Simulation summary

We ran r2SCAN on a two-dimensional crystal of triclinic Sc1 Se2 (P-1) (3 monolayers) and found that its electron affinity is 4.68 eV. We ran optB88-vdW on the cubic F6 Li1 P1(110) surface (Fm-3m) (film 12.9 angstroms in thickness) and found that its calculated Eg (direct) is 7.059 eV. We ran r2SCAN+SOC on the tetragonal Ba1 P1 Ru1(101) surface (P4/nmm) (film 11.2 angstroms in thickness) and found that its density of electronic states g(E) within roughly 0.2 eV on either side of the Fermi level is 0.708 states/eV per atom. We ran r2SCAN on the tetragonal Al3 Co4 Fe1(110) surface (P4/mmm) (film 10.0 angstroms in thickness) (remark: doubtful) and found that its work function φ is 4.86 eV. We ran HSE06 on the (100) surface of Sr2NbO4 (I4/mmm) (10.0 Å film) (remark: doubtful: it includes the strain energy of another functional's geometry) and found that its specific surface energy is 0.93 J m-2. We ran PBEsol+D3 on CuCd2InS4 (I-42m) and found that its calculated Eg (direct) is 0.174 eV. We ran PBEsol0 on Cd replacing Hg in tetragonal Br4 Cr1 Cs2 Hg2 (I4/mmm) (1 out of 8) and found that its calculated largest gap near EF is 2.185 eV, its calculated energy of the lowest unoccupied state relative to the highest occupied state is 2.185 eV, its total spin magnetic moment of the cell is 16 μ_B and its maximum local spin moment is 3.639 μ_B. When a neutral Te vacancy defect in tetragonal Al1 In2 Te4 (I-42m) (28-atom supercell) is calculated with PBEsol (remark: doubtful: it relaxed to a cell whose proportions differ from the given one's by over 8%), the density of electronic states g(E) within roughly 0.4 eV on either side of the Fermi level is 0.240 states/eV per atom. When monoclinic Ca2 O3 V1 (C2/m) is calculated with MS-PBEl, the maximum local spin moment is 2.503 μ_B. We ran MS0 on a (100) thin film of Cr1 P2 (thickness t ≈ 7 Å) and found that its density of electronic states g(E) within roughly 0.2 eV on either side of the Fermi level is 0.319 states/eV per atom. When the monoclinic Cl2 Cs1(010) surface (C2/m) (film 7.1 angstroms in thickness) is calculated with HSE03, the calculated band gap is 2.07 eV. When In5N3P2 (R3m) is calculated with r2SCAN, the ΔHf is -0.03 eV atom⁻¹. We ran PBEsol on the rhombohedral K1 P3 Zn4(11-20) surface (R-3m) (film 6.0 angstroms in thickness) and found that its ionization potential (IP) is 4.30 eV. We ran LDA+SOC on the rhombohedral Be1 Hg1 S2(11-20) surface (R3m) (film 3.7 angstroms in thickness) and found that its electron affinity is 4.18 eV. We ran PBEsol on a neutral Ni vacancy defect (next to 2 Co, 8 Cu and 2 Ni) in tetragonal Co1 Cu4 Ni3 (P-4m2) (32-atom simulation cell, with respect to the elemental phases) and found that its defect formation energy is 1.47 eV. We ran PET-MAD-S 1.6 (machine-learned potential) on the monoclinic Pd8 Pt2 Rh1(001) surface (C2/m) (film 11.8 angstroms in thickness) and found that its specific surface energy is 2.08 J m-2. We ran r2SCAN+D3(BJ)-ATM on a neutral Sc vacancy defect (site 2 of 2) in rhombohedral O6 Sc2 Ti1 V1 (R3) (40-atom supercell) (remark: not the ground state) and found that its total spin magnetic moment of the cell is 9 μ_B and its maximum local spin moment is 1.706 μ_B. When the tetragonal Al3 As5 B2(100) surface (I-4m2) (film 5.6 angstroms in thickness) is calculated with r2SCAN, the work function φ is 4.85 eV. When YScSe2 (R3m) is calculated with HSE06, the density of electronic states g(E) within roughly 0.4 eV on either side of the Fermi level is 0.309 states/eV per atom. We ran HSE06 on Cu replacing Mn in triclinic Bi1 Mn1 O5 V1 (P1) (1 out of 4) and found that its calculated largest gap near EF is 2.644 eV, its calculated energy of the lowest unoccupied state relative to the highest occupied state is 2.644 eV, its total spin magnetic moment of the cell is 4 μ_B and its maximum local spin moment is 4.357 μ_B. Experimentally, undoped Bi1 Mn1 O5 V1 (P-1) has a band gap of 1.8 eV (powder, diffuse reflectance). We ran PBEsol on Zn substituting for Si in Ir3Si (I4/mcm) (1 in 8) and found that its density of electronic states g(E) within roughly 0.4 eV on either side of the Fermi level is 0.676 states/eV per atom. We ran HSE06 on the monoclinic Al1 Sb1 Ti4(110) surface (C2/m) (film 13.6 angstroms in thickness) and found that its work function φ is 2.97 eV. We ran r2SCAN on Sc replacing Hf (site 4 of 4) in monoclinic ordered Hf0.875Ti0.125C (C2/m) (1 out of 14) (remark: doubtful) and found that its ΔE_sub is 1.10 eV. We ran PBEsol on Co replacing Pt in tetragonal Hf1 Pt1 Ru1 Si2 (I-4m2) (1 out of 5) and found that its ΔE_sub is 0.09 eV. We ran r2SCAN on Ga substituting for Zn in MgYAu2Zn2 (P-3m1) (1 in 12) and found that its density of electronic states g(E) within roughly 0.4 eV on either side of the Fermi level is 0.430 states/eV per atom. When the tetragonal O1 S1 Zn2(110) surface (I-42d) (film 7.0 angstroms in thickness) is calculated with WC, the electron affinity is 4.01 eV. We ran PET-OMAD-S (machine-learned potential) on a neutral Ge-on-Se antisite (3-fold site) in Pd4GeSe8 (I-4m2) (26-atom cell, from the pure elements) and found that its defect formation energy is -0.13 eV. When AgAu3Sn (C2/c) is calculated with PBEsol, the ΔHf is -0.08 eV atom⁻¹. When the monoclinic C3 Hf2 Mo2(110) surface (C2/m) (film 9.0 angstroms in thickness) is calculated with HSE12s, the density of electronic states g(E) within roughly 0.2 eV on either side of the Fermi level is 0.295 states/eV per atom. We ran BEEF-vdW on neutral Mn on the Ge site in tetragonal Bi2 Ge2 Mn1 Pt7 (I4/mmm) (24-atom supercell) and found that its density of electronic states g(E) within roughly 0.4 eV on either side of the Fermi level is 0.566 states/eV per atom, its near-EF spin polarization is 10.44 %, its total spin magnetic moment of the cell is 12.45 μ_B and its maximum local spin moment is 4.019 μ_B. When a two-dimensional crystal of monoclinic Mo3 S2 Se1 Te3 (Cm) (1 monolayer) is calculated with rVV10 (remark: doubtful), the ionization potential (IP) is 5.52 eV. We ran LDA on monoclinic Bi1 Cs3 Se8 Y3 Zn3 (Cm) (middle dopant pair) (remark: doubtful: it includes the strain energy of another functional's geometry) and found that its defect pairing energy (negative when pairing is favourable) is -0.269 eV.